Calculated properties

formula  symmetry  system  method  result  experimental value
Li3AsO4  Pmn21  -  r2SCANh  formation enthalpy -2.10 eV/atom  formation enthalpy = -1702 kJ/mol (298 K, Barin's thermochemical tables)
CaPbTi₂O₆  Pmc2₁  -  r2SCAN meta-GGA  cell volume per atom 11.9 A^3/atom  -
DySF (dysprosium fluorosulfide)  P4/nmm  -  r2SCAN+rVV10  elastic shear modulus 67 GPa; Young's modulus 171 GPa  -
Hf₂CuGe₄  Cmcm  (170)-oriented surface  r2SCAN+rVV10  surface formation energy 1.69 J/m²  -
anti-NiAs-type rhodium monoboride  -  (10-13)-oriented surface  r2SCAN meta-GGA  workfunction 4.75 eV  -
Ga₃O₃N  R-3m  -  r2SCAN+rVV10  calculated Kane energy E_P of the lowest direct interband transition 0.00 eV  -
α-pentatantalum trisilicide  I4/mcm  -  Eliashberg theory (on r2SCAN's linear response, with PBEsol's spin-orbit correction)  r2SCAN electronic specific heat coefficient γ, including any spin-orbit correction 8.10 mJ/(mol K²); superconducting transition temperature from anisotropic Eliashberg theory in r2SCAN, including any correction for spin-orbit coupling 0.0 K; dimensionless e-ph coupling constant 0.34; superconducting transition temperature from isotropic Eliashberg theory 0.0 K; electron–phonon coupling constant times mean square phonon energy (r2SCAN, including any spin–orbit correction) 151 meV²; logarithmic moment ω_log of the Eliashberg spectral function at the r2SCAN level, after any spin-orbit correction 16.8 meV  -
Re₂N  P6₃/mmc  -  rev-vdW-DF2  mass per unit volume 18.61 g cm⁻³; DOS(E_F) 0.38 per eV per atom  -